First-principles data

We ran HSE03 on an isolated sheet of GeBiSbS4 (two layers, turned 180°, S over a deeper S) (remark: doubtful: the step to a band edge, which was taken from another method's bands, may not hold here) and found that its computed energy band gap is 0.00 eV.
When ordered NbAs0.5P0.5 in Pmn21, No. 31 (2 + 2 superlattice) is calculated with DFT-PBE, the computed energy band gap is 0.00 eV.
We ran HSE06@PBE on an isolated sheet of SnSe2 (tin(IV) selenide) and found that its computed energy band gap is 1.46 eV.
When LiAgTa2O6 in R-3, No. 148 (2 + 2 superlattice) is calculated with HSE06@PBE, the computed energy band gap is 3.84 eV.
When HfSeS in P-3m1 (4 + 4 superlattice) is calculated with HSE06@PBE, the computed energy band gap is 0.91 eV.
When SrSO3 (strontium sulfite) in P21/m, No. 11 is calculated with revPBE+D3(BJ), the computed energy band gap is 4.45 eV.
When ordered Zn0.5Cd0.5TiCSe in Pmm2, No. 25 (1 + 1 superlattice) is calculated with DFT-PBE, the computed energy band gap is 0.00 eV.
We ran r2SCAN+D3(BJ) on ordered In0.5Al0.5S0.25Se0.75 in P3m1, No. 156 and found that its computed energy band gap is 1.33 eV.
We ran GLLB-SC on zincblende gallium(III) phosphide and found that its computed energy band gap is 2.53 eV. As measured, GaP (F-43m) has a band gap of 2.26 eV (approximate).
When NaLiSe2 in P3m1 is calculated with HSE03, the computed energy band gap is 1.06 eV.
We ran PBE+D3(BJ) on an isolated sheet of Sb2Se2Te (two layers, turned 180°, Se over Sb) and found that its computed energy band gap is 0.39 eV.
We ran DFT-r2SCAN on ordered W0.5Mo0.5SSe in P3m1, No. 156 and found that its computed energy band gap is 0.82 eV. In the lab, W0.5Mo0.5SSe (alloy, P63/mmc) shows an optical gap of 1.74 eV (nanostructure, UV-Vis absorbance).